MgO<sub>4</sub>SnZn [Pmma] / GGA-PBE / D<sub>calc</sub> 5.368 g/cc / average distance from each atom to its closest neighbor 2.019 angstrom / cell length a 6.044 angstrom / b-axis lattice constant 3.191 angstrom / c lattice constant 8.737 angstrom / Mg-site bond length averaged over the 6 nearest neighbours 2.175 angstrom
Sn4SiGeP8 [Pm] / r²SCAN / D<sub>calc</sub> 3.787 g/cc / average distance from each atom to its closest neighbor 2.375 angstrom / cell length a 10.22 angstrom / b-axis lattice constant 3.903 angstrom / c lattice constant 10.33 angstrom / β (conventional cell) 118.8 deg
GdLaPd<sub>4</sub> [F-43m] / GGA-PBEsol / D<sub>calc</sub> 10.61 g/cc / average distance from each atom to its closest neighbor 2.864 angstrom / cell length a 7.675 angstrom / Pd-site bond length averaged over the 6 nearest neighbours 2.713 angstrom
cubic spinel Cd<sub>2</sub>O<sub>4</sub>Sn / GGA-PBE / D<sub>calc</sub> 6.665 g/cc / average distance from each atom to its closest neighbor 2.103 angstrom / cell length a 9.330 angstrom / minimum nearest-neighbour distance for Sn 2.008 angstrom [observed: a = 9.206 Å (cubic spinel)]
cubic perovskite BiFeO<sub>3</sub> / GGA-PBEsol / D<sub>calc</sub> 9.467 g/cc / average distance from each atom to its closest neighbor 2.057 angstrom / cell length a 3.800 angstrom / minimum nearest-neighbour distance for Bi 2.687 angstrom [observed: BiFeO3 (perovskite, R3c): density = 8.331 g/cm³ (from unit-cell volume)]
BiPPt<sub>2</sub>Sr [I4mm] / r²SCAN / D<sub>calc</sub> 10.71 g/cc / average distance from each atom to its closest neighbor 2.666 angstrom / cell length a 4.532 angstrom / c lattice constant 10.83 angstrom / Pt-site bond length averaged over the 2 nearest neighbours 2.407 angstrom
C<sub>2</sub>HfTa [P-3m1] / GGA-PBE / D<sub>calc</sub> 12.70 g/cc / average distance from each atom to its closest neighbor 2.306 angstrom / cell length a 3.205 angstrom / c lattice constant 5.635 angstrom / Hf-site bond length averaged over the 6 nearest neighbours 2.366 angstrom [observed: Ta0.5Hf0.5C (alloy, rock salt, Fm-3m): density = 13.6 g/cm³ (X-ray diffraction)]
AlB<sub>3</sub>N<sub>2</sub>Sb<sub>2</sub> [P3m1] / GGA-PBEsol / D<sub>calc</sub> 5.264 g/cc / average distance from each atom to its closest neighbor 1.913 angstrom / cell length a 3.325 angstrom / c lattice constant 10.91 angstrom / Sb-site bond length averaged over the 4 nearest neighbours 2.179 angstrom
CaPd<sub>2</sub>Si<sub>2</sub> [I4/mmm] / GGA-PBE / D<sub>calc</sub> 5.800 g/cc / average distance from each atom to its closest neighbor 2.590 angstrom / cell length a 4.226 angstrom / c lattice constant 9.909 angstrom / Ca-site bond length averaged over the 16 nearest neighbours 3.238 angstrom [observed: a = 4.22, c = 9.77 Å]
CsCl-type CaTl / GGA-PBE / D<sub>calc</sub> 6.820 g/cc / average distance from each atom to its closest neighbor 3.381 angstrom / cell length a 3.904 angstrom / Tl-site bond length averaged over the 8 nearest neighbours 3.381 angstrom [observed: a = 3.86 Å (cP2)]
ordered In<sub>0.5</sub>Ga<sub>0.5</sub>As [P3m1] / GGA-PBE / D<sub>calc</sub> 5.198 g/cc / average distance from each atom to its closest neighbor 2.543 angstrom / cell length a 4.212 angstrom / c lattice constant 6.954 angstrom / As-site bond length averaged over the 4 nearest neighbours 2.590 angstrom
SnO2 [Fd-3m] / GGA-PBE / D<sub>calc</sub> 2.837 g/cc / average distance from each atom to its closest neighbor 1.927 angstrom / cell length a 8.903 angstrom / Sn-site bond length averaged over the 4 nearest neighbours 1.927 angstrom [observed: SnO2 (tetragonal, P42/mnm): density = 6950 kg/m³ (293 K)]
rock-salt ZrC [Fm-3m] / GGA-PBE / D<sub>calc</sub> 6.600 g/cc / average distance from each atom to its closest neighbor 2.351 angstrom / cell length a 4.701 angstrom / Zr-site bond length averaged over the 6 nearest neighbours 2.351 angstrom [observed: density = 6.73 g/cm³ (cubic, 293 K), a = 4.685 Å]
N<sub>2</sub>NbTi [R-3m] / GGA-PBE / D<sub>calc</sub> 6.875 g/cc / average distance from each atom to its closest neighbor 2.148 angstrom / cell length a 3.053 angstrom / c lattice constant 15.15 angstrom / Ti-site bond length averaged over the 6 nearest neighbours 2.127 angstrom
AuLaSn [P6<sub>3</sub>mc] / r²SCAN / D<sub>calc</sub> 9.553 g/cc / average distance from each atom to its closest neighbor 2.939 angstrom / cell length a 4.762 angstrom / c lattice constant 8.048 angstrom / Sn-site bond length averaged over the 3 nearest neighbours 2.813 angstrom [observed: a = 4.738, c = 7.863 Å (LiGaGe-type hexagonal, single crystal, 296 K, single-crystal XRD)]
S<sub>2</sub>Ta [C2/m] / PBE+D3(BJ) / D<sub>calc</sub> 7.324 g/cc / average distance from each atom to its closest neighbor 2.465 angstrom / cell length a 5.764 angstrom / b-axis lattice constant 3.330 angstrom / c lattice constant 5.790 angstrom / β (conventional cell) 90.06 deg [observed: S2Ta (hexagonal): density = 6.86 g/cm³ (298 K)]
Sc3C2Br [P-3m1] / r²SCAN / D<sub>calc</sub> 4.163 g/cc / average distance from each atom to its closest neighbor 2.386 angstrom / cell length a 3.437 angstrom / c lattice constant 9.310 angstrom / Br-site bond length averaged over the 6 nearest neighbours 2.965 angstrom
AlGaNSb [P3m1] / GGA-PBE / D<sub>calc</sub> 5.345 g/cc / average distance from each atom to its closest neighbor 2.275 angstrom / cell length a 3.160 angstrom / c lattice constant 16.70 angstrom / N-site bond length averaged over the 4 nearest neighbours 1.933 angstrom
PtAl4 [I4/m] / GGA-PBEsol / D<sub>calc</sub> 6.655 g/cc / average distance from each atom to its closest neighbor 2.724 angstrom / cell length a 6.187 angstrom / c lattice constant 3.950 angstrom / Pt-site bond length averaged over the 12 nearest neighbours 2.772 angstrom
Fe₂BiAlO₆ [C2/m, #12] / GGA-PBEsol (remark: not the ground state) / D<sub>calc</sub> 6.074 g/cc / average distance from each atom to its closest neighbor 1.827 angstrom / cell length a 6.791 angstrom / b-axis lattice constant 6.056 angstrom / c lattice constant 6.759 angstrom / β (conventional cell) 119.2 deg
ilmenite TiNiO3 [R-3] / GGA-PBEsol / D<sub>calc</sub> 5.234 g/cc / average distance from each atom to its closest neighbor 1.904 angstrom / cell length a 5.006 angstrom / c lattice constant 13.56 angstrom / Ni-site bond length averaged over the 6 nearest neighbours 2.035 angstrom [observed: density = 5.08 g/cm³, a = 5.028, c = 13.812 Å (powder, X-ray diffraction)]
1T-PdSe2 [P-3m1] / rev-vdW-DF2 / D<sub>calc</sub> 7.359 g/cc / average distance from each atom to its closest neighbor 2.543 angstrom / cell length a 3.779 angstrom / c lattice constant 4.823 angstrom / Se-site bond length averaged over the 3 nearest neighbours 2.543 angstrom [observed: PdSe2 (distorted pyrite-type orthorhombic, Pbca): density = 6.77 g/cm³]
HfO<sub>4</sub>Si [F-43m] / GGA-PBE / D<sub>calc</sub> 3.207 g/cc / average distance from each atom to its closest neighbor 1.684 angstrom / cell length a 8.244 angstrom / Hf-site bond length averaged over the 4 nearest neighbours 1.936 angstrom [observed: HfO4Si (hafnon (zircon type), I41/amd): density = 6.97 g/cm³]
MgO<sub>4</sub>Sn<sub>3</sub> [P4/mmm] / rev-vdW-DF2 / D<sub>calc</sub> 5.552 g/cc / average distance from each atom to its closest neighbor 2.212 angstrom / cell length a 3.333 angstrom / c lattice constant 11.97 angstrom / Mg-site bond length averaged over the 2 nearest neighbours 1.944 angstrom